Computed values

Formula  Symmetry  Case  Method  Remark  Result  lab value
Cl4 Zr1  P2/c, No. 13  -  MS2  -  formation enthalpy -1.94 eV/atom  formation enthalpy = -981.1 kJ/mol
Na6Si3OS8  P21/c  -  r2SCAN+rVV10  -  calculated Eg 4.10 eV  Na6Si3OS8 (monoclinic): band gap = 3.57 eV
LiYF4  I41/a  -  r2SCAN+rVV10  -  mean atomic volume 11.8 Å3/atom  volume = 11.93 Å³/atom (diffraction)
HgCl2  Pnma  -  optB86b-vdW  -  mean atomic volume 27.1 Å3/atom  volume = 27.37 Å³/atom (diffraction)
F4 O1 W1  P-1, No. 2  -  BEEF-vdW  -  calculated smallest direct gap 4.53 eV  -
C15 TaCo2  -  -  LDA  -  Co spin moment 0.00 μB  -
Cs2 F6 Hf1  P-3m1, No. 164  -  SCAN  without LO-TO splitting  maximum zone-center phonon frequency (no LO-TO splitting) 596 cm⁻¹  -
V4O7  P-1  -  AM05  -  mean atomic volume 9.5 Å3/atom  volume = 9.82 Å³/atom (diffraction)
B1 CsF  -  -  vdW-DF-cx  -  c33 48.4 GPa; c44 7.1 GPa; c66 7.1 GPa  C44 = 7.03 GPa (NaCl structure, single crystal, 298 K, adiabatic, ultrasonic)
half-Heusler YPtSb  -  -  PBE+D3  -  mean atomic volume 23.3 Å3/atom  volume = 23.05 Å³/atom (diffraction)
ZB InP  -  -  r2SCANh  -  G (polycrystalline average) 35.8 GPa; isotropic Young's modulus 92.0 GPa; Poisson's ratio of a randomly oriented polycrystal 0.284; c11 102 GPa; c12 55.5 GPa; c13 55.5 GPa  shear modulus = 33 GPa, Young's modulus = 86 GPa, Poisson's ratio = 0.36, C11 = 101.1 GPa (298 K), C12 = 56.1 GPa
monoclinic NaNiO2  -  -  r2SCAN0  -  c33 238 GPa; c44 77.7 GPa; c66 103 GPa  -
hcp Mg  P63/mmc, No. 194  -  revPBE+D3  -  bulk modulus B 42 GPa  bulk modulus = 35.3 GPa (300 K)
Co1 P1 S3  C2/m, No. 12  -  r2SCAN+D3  D3 may have made this false  formation enthalpy -0.38 eV/atom  -
C6 Cr23  Fm-3m, No. 225  -  PBE  -  cell length a 10.547 Å  a = 10.638 Å (cubic)
Cs1 Dy1 Te3 Zn1  Cmcm, No. 63  geometry from r2SCAN plus rVV10 nonlocal correlation  CAM-B3LYP  4f levels left out  calculated Eg 4.61 eV  band gap = 2.12 eV (orthorhombic, approximate)
Cd1 Cs2 Ge3 S8  P212121, No. 19  -  B3LYP  -  cell length a 7.664 Å; b 14.161 Å; unit-cell parameter c 17.582 Å  a = 7.419, b = 12.51, c = 17.084 Å (293 K, diffraction, on the paper's own axes)
wolframite-type MgWO4  P2/c, No. 13  r2SCAN-optimized structure  QSGW with the vertex  -  calculated Eg 6.05 eV  band gap = 4.06 eV (wolframite, monoclinic)
B2 HfCo  -  -  B3LYP  -  net spin moment 0.49 μB per atom  -
Ag2 Ge1 In2 Se6  Cc, No. 9  geometry from r2SCAN plus rVV10 nonlocal correlation  r2SCAN+rVV10 with independent particles and HSE06's gap, where absorption reaches 1 per μm  -  calculated optical gap E_opt 1.65 eV  band gap = 1.62 eV (100 K, optical absorption edge)
Li2SiO3  Cmc21  -  r2SCAN  -  formation enthalpy -2.73 eV/atom  formation enthalpy = -1648.1 kJ/mol (298 K)
Heusler Ru2MnSi  -  -  LAK  -  cell length a 5.952 Å  a = 5.887 Å (L21, 298 K)
T′-phase Nd2CuO4  -  -  PBE0  -  NAC-corrected ω_max at Γ 616 cm⁻¹  -
rhombohedral perovskite CsGeI3  -  geometry from r2SCAN plus rVV10 nonlocal correlation  r2SCAN+rVV10 with independent particles and HSE06's gap, where absorption reaches 1 per μm  -  calculated optical gap E_opt 1.19 eV  band gap = 1.51 eV (20 K, band-edge photoluminescence peak)